DFT-PBE predicts that a neutral hafnium vacancy (site 1 of 2) in Hf₂TiN₃ [C2/m, no. 12] (supercell size: 36 atoms) has a density of electronic states g(E) within roughly 0.4 eV on either side of the Fermi level of 0.336 states/eV per atom. DFT-PBE gives a 2D sheet of Ta₂Nb₂SeS₃Te₄ a density of electronic states g(E) within roughly 0.4 eV on either side of the Fermi level of 0.642 states/eV per atom and a mixing energy relative to isostructural TaNbSe₂Te₂ and TaNbS₂Te₂ sheets of -1.158 meV atom⁻¹. SevenNet-l3i5+D3(BJ) (machine-learned potential) gives sodium tantalum oxide (NaTaO₃) [R3c, no. 161] (remark: doubtful) a V/N of 12 Å³/atom. In experiments on NaTaO3 (Pnma), the volume is 11.74 Å³/atom (diffraction). LAK gives the (100) surface plane of α-cristobalite-like carbon dioxide (8.2 Å thick) an ionization potential (IP) of 9.9 eV. HSEsol gives a 2D sheet of In₃GaSe₃S [Cm, no. 8] (1-layer-thick film) (remark: doubtful) an ionization potential (IP) of 6.5 eV. DFT (r2SCAN) predicts that a (100) slab of WMoSi₄ (t_film ≈ 9 Å, surface ∥ parent {110}_tet) has a work function of 4.3 eV. DFT-PBEsol predicts that rhombohedral antimony [R-3m, no. 166] has a cell parameter a of 4.327 angstrom, a c of 11.05 angstrom, a mass per unit volume of 6.770 g/cm^3, an average distance from each atom to its closest neighbor of 2.931 angstrom and a minimum nearest-neighbour distance of 2.931 angstrom. When Sb (R-3m) is measured, a = 4.309, c = 11.273 Å (298 K) and the density is 6.62 g/cm³ (A7). HSE06+D3(BJ) predicts that a (110) slab of aluminum arsenide (AlAs) (approx. thickness 10 Å, Sb instead of the outermost As) has a theoretical band gap of 0.9 eV. rev-vdW-DF2 predicts that a 2D sheet of MoSeTe [P-3m1, no. 164] (layer count 3) (remark: doubtful) has an ionization potential (IP) of 4.4 eV. HSEsol predicts that a (001) slab of LiTiO₂ (≈8-Å-thick layer) (remark: doubtful: this k-mesh is coarse for a metal) has a work function of 2.2 eV. DFT-PBEsol gives an indium dopant on a palladium site (9-fold site) in MgCePd [P-62m, no. 189] (1 in every 9 substituted) a cell parameter a of 7.516 angstrom, a c of 4.098 angstrom, a mean dopant–neighbour distance over the 9 closest atoms of 3.099 angstrom and a relative change in volume per atom of 2.333 %. PBE+D3(BJ) gives the (010) surface plane of Mg₅ZnO₆ [Cmmm, no. 65] (6.3 Å thick) a theoretical band gap of 2.3 eV. PBE+D3(BJ) gives a 2D sheet of WSSe [R3m, no. 160] (layer count 3) a conduction-band effective mass of 0.65 m_e. DFT (LDA) gives Sr₃LaSi₈ [C222, no. 21] a V/N of 21 Å³/atom. PBE+D3(BJ) predicts that a 2D sheet of In₂Ga₂SSe₃ [Cm, no. 8] (layer count 2) (remark: doubtful) has an ionization potential (IP) of 5.9 eV. DFT-PBE predicts that the (11-20) surface plane of RbLaO₂ [R-3m, no. 166] (5.6 Å thick) has a theoretical band gap of 1.4 eV.